* CaMgAg5 (I-4m2): PET-OMAD-S (machine-learned potential) shear modulus (Hill average) 27.17 GPa, Young's modulus (Hill average) 72.47 GPa, elastic constant C11 109.5 GPa, elastic constant C12 62.53 GPa, elastic constant C13 44.71 GPa, elastic constant C33 131.4 GPa
* Cu6Sr2As5 (I4/mmm, tetragonal): PET-OMat-S (machine-learned potential) (remark: without LO-TO splitting) highest zone-center phonon frequency 190 cm⁻¹
* La6SbBi5 (C2/m, monoclinic): SG4 density of states within about 0.4 eV of the Fermi level 0.219 states/eV per atom
* VCl3 (C2/m, monoclinic), sheet, 2-layer: HSE06+D3(BJ) largest spin moment on one atom 1.839 μB
* Ni3CoFe3 (R3m, rhombohedral): GGA-PBEsol (remark: without LO-TO splitting) highest zone-center phonon frequency 321 cm⁻¹
* Ti2V3Fe (R-3m): MACE-MPA-0 (machine-learned potential) (remark: doubtful: it relaxed to a cell whose proportions differ from the given one's by over 8%) shear modulus (Hill average) 56.02 GPa, Young's modulus (Hill average) 149.6 GPa, elastic constant C11 213.1 GPa, elastic constant C12 106.1 GPa, elastic constant C13 126.0 GPa, elastic constant C33 219.1 GPa
* D019 Ir3Mo, Ag_Ir, substituted fraction x = 1/18: HISS density of states within about 0.4 eV of the Fermi level 0.448 states/eV per atom
* Ti2CaSrO6 (100) (I-42m, tetragonal), slab thickness = 8.1 Å: HSE computed smallest direct gap 3.913 eV
* Ni2B (Pnma): PET-OMat-S (machine-learned potential) volume 8.9 Å³ per atom [measured: Ni2B (I4/mcm): volume = 8.82 Å³/atom (diffraction)]
* CoTiSi (P-62m, hexagonal), Mg_Ti, x_Mg = 11.1%: PBEsol+DMFT largest lasting moment of a d shell in the paramagnet 0.170 μB, largest instantaneous moment of a d shell 1.611 μB
* AlCoMn2 (F-43m, cubic), Cd_Al, substituted fraction x = 1/8: BEEF-vdW (remark: doubtful: it includes the strain energy of another functional's geometry) substitution energy 1.83 eV
* Cu2Ag7 (P-3m1, trigonal): HSE density of states within about 0.4 eV of the Fermi level 0.226 states/eV per atom
* Ir2Nb3Ti3 (Pmm2, orthorhombic), V_Ir^0 (site 1 of 2), 32-atom supercell: r²SCAN+D3(BJ) density of states within about 0.4 eV of the Fermi level 0.872 states/eV per atom
* InSc2Y3N6 (P2/m, monoclinic), As_N (next to 2 Sc and 4 Y), substituted fraction x = 1/12: TASK computed widest gap near the Fermi level 1.200 eV, computed gap between filled and empty levels 1.200 eV
* Pt6Pd2B (Fm-3m), Al substituting for Pt, 1 in 24: r²SCAN density of states within about 0.4 eV of the Fermi level 1.025 states/eV per atom
* In2ZnRh2 (P4/mbm, tetragonal): GGA-PBEsol formation energy -0.36 eV per atom
* Al5Co (I4/mcm, tetragonal): BLYP density of states within about 0.4 eV of the Fermi level 0.322 states/eV per atom
* Zr2VN2 (C2/m), (001) surface, 11.0 Å film: r²SCAN+SOC net magnetic moment 0.29 μB per atom
* Cu5Pd4 (010) (Immm, orthorhombic), slab thickness = 8.0 Å: HISS (remark: doubtful: it includes the strain energy of another functional's geometry) surface energy 1.65 J/m²
* Pt2Co (10-10) (P-62m, hexagonal), slab thickness = 6.3 Å: r²SCAN work function 5.23 eV
* Pd9Co3V8 (Cm, monoclinic): GGA-PBEsol (remark: doubtful) net magnetic moment 0.06 μB per atom
* Y2PtSi (Amm2), neutral Si vacancy, 24-atom cell, from the pure elements: AM05 (remark: doubtful: it includes the strain energy of another functional's geometry) formation energy 2.12 eV
* SbSeCl, S_Se in a sheet, substituted fraction x = 1/10: GGA-PBEsol lattice constant a 3.906 Å, lattice constant b 13.43 Å, height between the outermost atoms 3.338 Å, mean distance from the doped site to its 3 nearest neighbours 2.602 Å, change in area per atom -0.353 %
* NiCo2Mo (I-4m2, tetragonal): GGA-PBEsol bulk modulus 270 GPa
* Sn3SiS4Te4 (P1, triclinic): r²SCAN+D3(BJ) volume 32.3 Å³ per atom
* D024 Pt3Ti (P6_3/mmc, hexagonal): optB88-vdW density of states within about 0.4 eV of the Fermi level 0.612 states/eV per atom
* Nb4CoAg2 (Cmmm): PET-OMat-S (machine-learned potential) transverse speed of sound in a polycrystal 2.540 km/s, elastic Debye temperature 330.3 K
* Al3Cu3Pt4 (P1, triclinic), V_Cu^0 (next to 2 Al, 4 Cu and 5 Pt), 30-atom supercell: HSE density of states within about 0.4 eV of the Fermi level 0.314 states/eV per atom
* ZnSn2O3 (Pmn2_1, orthorhombic): r²SCAN+D3(BJ) mean electron effective mass 0.44 electron masses
* Ti5P3 (P6_3/mcm, hexagonal), H_i^0, 32-atom supercell: TM density of states within about 0.4 eV of the Fermi level 0.829 states/eV per atom
* TaTi2SiC4 (P3m1): GGA-PBEsol formation energy -0.08 eV per atom
* Cu (Fm-3m, cubic), Co_Cu, x_Co = 6.25%: TM density of states within about 0.4 eV of the Fermi level 0.378 states/eV per atom, spin polarisation near the Fermi level -17.73 %, net spin moment of the cell 1.511 μB, largest spin moment on one atom 1.602 μB